Simulation summary

Q: What does HSE06@PBE give for Ga₈P₇Sb (space group Cm) (uniaxial strain ∥ [010]: +4.5%, transverse dimensions constant)?
A: The computed E_g^dir is 0.881 eV.

Q: What does DFT (r2SCAN) give for cubic WO₃ (biaxially strained by -0.5% in the (001) plane)?
A: The mean atomic volume is 13.7 Å3/atom.
In experiments on unstrained WO3 (P21/c), the volume is 13.22 Å³/atom (diffraction).

Task: estimate the PET-OMat-S (machine-learned potential) result for AgScSe₂ (space group P4/mmm).
Answer: formation energy per atom -0.95 eV/atom

Task: estimate the DFT (PBE) result for Zr₄Mo₂ON (space group P3̄m1).
Answer: mass density 7.586 g/cm^3, mean NN distance 2.450 angstrom, lattice parameter a 3.218 angstrom, cell parameter along the c axis 14.33 angstrom and average distance from the O site to its 6 nearest neighbors 2.356 angstrom

Task: estimate the DFT (PBEsol) result for NbPF (space group Cmmm) (under uniaxial strain of -2.4% in the [010] direction).
Answer: maximum first-shell Nb–neighbour separation r_max 2.164 angstrom and mean transverse normal strain 0.556 %

Q: What does GW (G0W0 from LDA) give for rhombohedral perovskite KNbO₃?
A: The computed E_gap is 3.99 eV.

Q: What does DFT (PBEsol) give for CoAg (space group Pm3̄m)?
A: The density of states N(E) averaged over approximately E_F ± 0.2 eV is 1.088 states/eV per atom, the electron spin polarization in an energy window around E_F is -73.10 %, the C11 is 143.9 GPa, the C12 is 164.9 GPa, the C44 is 123.8 GPa and the maximum spin magnetic moment on a single atom is 1.766 Bohr magnetons.

Q: What does rev-vdW-DF2 give for WCrP₂Br₂ (space group P6̄m2) (constrained to the WMoP₂Br₂ lattice)?
A: The density of states N(E) averaged over approximately E_F ± 0.2 eV is 1.022 states/eV per atom, the electron spin polarization in an energy window around E_F is 19.07 % and the maximum spin magnetic moment on a single atom is 2.140 Bohr magnetons.

Task: estimate the DFT (PBEsol) result for BaPbHf₂O₆ (space group Pmm2) (remark: doubtful).
Answer: direction-averaged hole mass m_h (harmonic mean) 1.585 m_e

Q: What does DFT (PBE) give for Ti₃Co₂NiSi₃ (space group Amm2) (biaxially strained by +2.25% in the (001) plane)?
A: The maximum first-shell Ti–neighbour separation r_max is 3.152 angstrom and the strain component in the direction normal to (001) is -1.642 %.

Q: What does PBE0 give for Sc₂InGaN₄ (space group P2₁/m) (biaxially strained by -2.4% in the (001) plane)?
A: The computed E_gap is 3.19 eV.

Q: What does PET-OMAD-S+D3(BJ) (machine-learned potential) give for 6H-CdI₂ (space group P3̄m1) (remark: without LO-TO splitting)?
A: The highest-frequency Γ mode without LO–TO splitting is 152 1/cm.